Calculated properties

L21 AlCo$_{2}$Cr, +2% (001) biaxial strain, out-of-plane dimension fixed by DFT-LDA → net spin moment 0.75 μB/atom [expt.: unstrained AlCo2Cr (Fm-3m): saturation moment per atom 0.388 μB (at 4.2 or 5 K)]
MnRh2Al3 [P4/mmm], -1.5% biaxial strain in the (001) plane by DFT (PBEsol) → net spin moment 0.28 μB/atom
Ga$_{3}$Co$_{2}$Mn [P4/mmm, #123], (110) biaxial strain, ε = -1.2% by DFT (PBEsol) → net spin moment 0.38 μB/atom
PdNiCo$_{4}$Sc$_{6}$ [I4/mmm, #139] by DFT (PBEsol) → net spin moment 0.07 μB/atom
MoSbF$_{6}$ [R-3, #148] by HSE06 hybrid DFT (remark: doubtful: it relaxed to a cell whose proportions differ from the given one's by over 8%) → net spin moment 0.38 μB/atom
Ta3Ti2CN4 [P3m1] by r2SCAN meta-GGA → net spin moment 0.15 μB/atom
MnLaSbO$_{6}$ [P312, #149], (10-10) biaxial strain, ε = -2% by DFT (PBEsol) → net spin moment 0.33 μB/atom
Pd$_{5}$FeCo$_{2}$ [I4/mmm, #139] by DFT-LDA → net spin moment 1.06 μB/atom
NiMn$_{2}$CoFe$_{2}$ [P4mm, #99] by MS1 → net spin moment 2.58 μB/atom
Mn$_{2}$C [Pnnm, #58] by DFT (PBEsol) → net spin moment 0.94 μB/atom
PbMn$_{3}$ [Cmcm, #63] by r2SCAN meta-GGA → net spin moment 2.96 μB/atom
Pd$_{5}$Mn [P-62m, #189] by PBEsol+SOC (remark: not the ground state) → net spin moment 0.84 μB/atom
Al$_{3}$ZnTi$_{3}$Si$_{2}$ [P-62m, #189], cell parameters taken from Sc$_{3}$ZnAl$_{3}$Si$_{2}$ by mTASK → net spin moment 0.52 μB/atom
Pt$_{3}$CoO$_{6}$ [Cmmm, #65], at p = 4 GPa by HSE06 hybrid DFT (remark: not the ground state) → net spin moment 0.30 μB/atom
V3Mo3Ni2 [R32] by r2SCAN meta-GGA → net spin moment 0.32 μB/atom
AlNiCo$_{2}$ [P4/mmm, #123], uniaxial [110] strain of -3% by mBEEF → net spin moment 0.74 μB/atom
VF$_{2}$Cl$_{2}$ [P2/c, #13] by LDA+U → net spin moment 0.20 μB/atom
SnIrBaO$_{6}$ [P312, #149], cell parameters taken from BaIrGeO$_{6}$ by DFT (PBEsol) → net spin moment 0.31 μB/atom
PbFe$_{3}$Si$_{2}$ [P-6m2, #187] by DFT-LDA → net spin moment 0.72 μB/atom
VFeCoGe [F-43m] by r2SCAN meta-GGA → net spin moment 0.50 μB/atom [expt.: VFeCoGe (alloy, Im-3m): saturation moment per atom 0.4481 μB (100 K, magnetization isotherm to 3 T)]
NiSnF6 [R-3], -3% uniaxial strain along [0001] by vdW-DF-C09 (remark: doubtful: it relaxed to a cell whose proportions differ from the given one's by over 8%) → net spin moment 0.25 μB/atom
RhNiF$_{6}$ [R-3, #148], cell parameters taken from ZnRhF$_{6}$ by OFR2 → net spin moment 0.37 μB/atom
Cu$_{3}$V [I4/mmm, #139], cell parameters taken from VNi$_{3}$ by optPBE-vdW → net spin moment 0.39 μB/atom
CoHfSrAs$_{2}$ [I-4m2, #119] by r2SCAN meta-GGA → net spin moment 0.21 μB/atom